Simulation summary

crystal & symmetry & system & functional & remark & top zone-centre optical mode [1/cm] & measured \\
\hline
Zn7S2Se2Te3 & C2/m & - & MACE-MPA-0 (machine-learned potential) & without LO-TO splitting & 266 & - \\
TaNi2In intermetallic & Fm-3m & - & MACE-MPA-0 (machine-learned potential) & without LO-TO splitting & 179 & - \\
Al2GaBN4 & I-42m & -3% biaxial strain in the (001) plane & GGA-PBEsol & without LO-TO splitting & 839 & - \\
W2ZrS2Se4 & P-3m1 & - & optB88-vdW & without LO-TO splitting & 323 & - \\
Ge6STe5 & P-3m1 & - & MACE-MPA-0 (machine-learned potential) & without LO-TO splitting & 191 & - \\
NaScO2 & I-42d & - & HISS & without LO-TO splitting & 708 & - \\
NbAu5 intermetallic & Cmmm & -2.4% uniaxial strain along [001], other dimensions held & MACE-MPA-0 (machine-learned potential) & doubtful: it relaxed to a cell whose proportions differ from the given one's by over 8%; without LO-TO splitting & 157 & - \\
NbMo5Ir2 intermetallic & P-4m2 & - & GGA-PBEsol & without LO-TO splitting & 322 & - \\
LaNiAl3 & I4mm & - & optB88-vdW & without LO-TO splitting & 301 & - \\
Pb3ZnMg2Se3Te3 & P31m & - & HSE & without LO-TO splitting & 242 & - \\
Cd3Zn2SeTe4 & I-4m2 & - & Stillinger-Weber (force field) & without LO-TO splitting & 294 & - \\
BaCe2Se3 (barium cerium selenide) & P-3m1 & - & GGA-PBEsol & without LO-TO splitting & 192 & - \\
SrCaSc4O8 & F-43m & +1.5% biaxial strain in the (110) plane & rigid-ion Morse (force field) & without LO-TO splitting & 777 & - \\
Sb2AlAs3 & P-3m1 & - & GGA-PBEsol & without LO-TO splitting & 226 & - \\
Hg2PbTeSSe & P2_1 & on the lattice of CdHg2TeSSe & r²SCAN & without LO-TO splitting & 317 & - \\
chalcopyrite cadmium germanium arsenide & - & +3% uniaxial strain along [110] & MACE-MPA-0+D3(BJ) (machine-learned potential) & without LO-TO splitting & 251 & CdGeAs2 (I-42d): highest zone-centre phonon 274 cm⁻¹ (at room temperature, by Raman scattering, on a slice of an ingot) \\
Zn4SSe3 & Cm & -1.5% biaxial strain in the (001) plane, other dimensions held & r²SCAN & without LO-TO splitting & 316 & - \\
Al4PAs2Sb & I-42m & +1% uniaxial strain along [100] & PET-OMat-S (machine-learned potential) & without LO-TO splitting & 393 & - \\
corundum-type gallium oxide & - & - & GGA-PBEsol & without LO-TO splitting & 669 & Ga2O3 (corundum, R-3c): highest zone-centre phonon 686.7 cm⁻¹ (film, Raman scattering) \\
LiZrRhSn & F-43m & - & BEEF-vdW & without LO-TO splitting & 413 & - \\
HfRhPt intermetallic & Imm2 & - & PET-OMAD-S (machine-learned potential) & without LO-TO splitting & 176 & - \\
V3AuCu intermetallic & I4mm & - & GGA-PBEsol & without LO-TO splitting & 315 & - \\
Rb2SeCl4IBr & I4mm & +2.4% biaxial strain in the (110) plane & GGA-PBEsol & without LO-TO splitting & 264 & - \\
La2ZrScGe2 (lanthanum zirconium scandium germanide) & Immm & at 8 GPa & r²SCAN & without LO-TO splitting & 268 & - \\